Formula, Symmetry, Method, Bulk modulus B [GPa], measured
Na₂CrMoO₄, P2/m, r2SCAN+U, 123, -
NaPtIn2, Fm-3m, r2SCAN+rVV10, 88, -
LiMnTe₂, Fd-3m, r2SCAN meta-GGA, 39, -
Zn₄O₂NF, I-4, r2SCAN meta-GGA, 125, -
TiVCrSb3, P-6c2, r2SCAN meta-GGA, 83, -
ZrMnSi, Pnma, r2SCAN meta-GGA, 128, -
CdTi2Se4, C2/m, r2SCAN meta-GGA, 53, -
V₆WO₁₂, R-3, r2SCAN meta-GGA, 205, -
LiCoGe, P4/nmm, r2SCAN meta-GGA, 59, -
Ca₂LuY₂Co₅C₅, P-4m2, r2SCAN meta-GGA, 114, -
Cs₄BiCu₆SbF₂₂, Cm, r2SCAN+U, 36, -
MnFe6In4AlO18, Amm2, r2SCAN+U+rVV10, 197, -
GaSbTe, R-3m, r2SCAN+rVV10, 23, -
Rb₂PdCr₂Te₂Se₂, Fmm2, r2SCAN+rVV10, 22, -
γ-LiFeO₂, I4₁/amd, r2SCAN+U, 140, "LiFeO2 (disordered rock salt, Fm-3m): bulk modulus 152.8 GPa (300 K, synchrotron powder XRD)"
cubic ScF₃, -, r2SCAN meta-GGA, 99, "bulk modulus 61 GPa (290 K, neutron powder diffraction)"
K₂Pt₃TiCl₁₂, P-1, r2SCAN meta-GGA, 12, -
γ-Cu₂V₂O₇, -, r2SCAN+U, 82, "bulk modulus 67 GPa (give or take 8, at room temperature, by x-ray diffraction under pressure, on a single crystal)"
LaNi₃Au₂, P6/mmm, DFT (PBEsol), 147, -
Co3Pt, Pmmn, r2SCAN meta-GGA, 232, -
MnPd₄H, Cmmm, r2SCAN meta-GGA, 164, -
Re₅Tc₄Ge, Amm2, r2SCAN meta-GGA, 335, -
Pr₃Lu₃CrSbTe, P-62m, r2SCAN meta-GGA, 55, -
Ni₂MnO₆, P-31m, r2SCAN+U+rVV10, 80, -